When YF3 (Pnma) is measured, the volume is 11.95 Å³/atom (diffraction). We ran PET-MAD (a learned potential that was trained on r2SCAN), at its own relaxed structure and not DFT's on beta-yttrium fluoride and found that its volume is 12.0 A^3/atom.
Measurements on W18O49 (P2/m) find a volume of 13.13 Å³/atom (diffraction). We ran DFT-HSE06 on γ-tungsten oxide (W18O49) and found that its volume is 13.1 A^3/atom.
Measurements on Rb4Ge(P2S6)2 (C2/c) find a volume of 27.35 Å³/atom (293 K, diffraction). When Rb4Ge(P2S6)2 in C2/c is calculated with DFT-PBE, the volume is 30.7 A^3/atom.
When WAl4 intermetallic in Cm is calculated with PET-OMATPES (a learned potential that was trained on r2SCAN), at its own relaxed structure and not DFT's, the volume is 15.8 A^3/atom.
In the lab, MgCr2O4 (Fd-3m) shows a volume of 10.32 Å³/atom (293 K, diffraction). We ran HSE06+D3 on MgCr2O4 in Cmcm and found that its volume is 9.1 A^3/atom.
In experiments on FeSiO3 (Pbca), the formation enthalpy is -1195 kJ/mol (orthorhombic). We ran HSE06+D3 on ferrous metasilicate in Pbca (remark: D3 may have made this false) and found that its heat of formation is -2.46 eV per atom.
When CuCrO2 in R-3m is calculated with r2SCAN+D4 (remark: the highest polar mode's), the zone-center TO phonon frequency is 698 cm-1.
When CdTe (F-43m) is measured, the highest zone-centre phonon is 141 cm⁻¹ (Raman scattering). When cadmium telluride is calculated with HSEsol (remark: without LO-TO splitting), the highest-frequency Γ mode without LO–TO splitting is 144 cm-1.